{"compound": "LiBeAs", "space_group": "P4/nmm", "method": "DFT-HSE06", "calculated minimum direct band gap [eV]": 1.92, "calculated E_gap with SO coupling [eV]": 1.47}
{"compound": "orthorhombic CsCu₂TaSe₄", "space_group": "Ama2, #40", "method": "r2SCAN+rVV10", "calculated minimum direct band gap [eV]": 2.05}
{"compound": "Sr2SbI", "space_group": "R-3m", "method": "DFT-HSE06", "calculated minimum direct band gap [eV]": 2.01}
{"compound": "half-Heusler YPtSb", "method": "DFT-HSE06", "calculated minimum direct band gap [eV]": 0.89, "experimental value": "band gap 0.16 eV (high-temperature resistivity)"}
{"compound": "monoclinic Li₂PbO₃", "space_group": "C2/c, #15", "method": "DFT-HSE06", "calculated minimum direct band gap [eV]": 2.59, "calculated E_gap with SO coupling [eV]": 2.39, "density [g/cc]": 7.01, "E_compound − E_competing phases [meV/atom]": -18}
{"compound": "trigonal LaCuZnP₂", "space_group": "P3m1, #156", "method": "DFT-HSE06", "calculated minimum direct band gap [eV]": 1.34}
{"compound": "stannite-type Cu₂MgSnS₄", "method": "DFT-HSE06", "calculated minimum direct band gap [eV]": 1.48, "experimental value": "band gap 1.6 eV"}
{"compound": "cubic RbPbBr3", "space_group": "Pm-3m", "method": "DFT-HSE06", "calculated minimum direct band gap [eV]": 2.12}
{"compound": "trigonal NaLiCdSe₂", "space_group": "P3m1, #156", "method": "DFT-HSE06", "calculated minimum direct band gap [eV]": 2.06}
{"compound": "beta-K₂CO₃", "method": "DFT-HSE06", "calculated minimum direct band gap [eV]": 5.52, "density [g/cc]": 2.38, "experimental value": "K2CO3 (monoclinic, P21/c): density 2.43 g/cm³ (given as specific gravity)"}
{"compound": "tetragonal KLiSe", "space_group": "P4/nmm, #129", "method": "DFT-r2SCAN", "calculated minimum direct band gap [eV]": 3.24}
{"compound": "monoclinic NaSbSe₂", "space_group": "C2/c, #15", "method": "DFT-HSE06", "calculated minimum direct band gap [eV]": 0.90, "experimental value": "NaSbSe2 (Fm-3m): band gap 1.3 eV (298 K, approximate)"}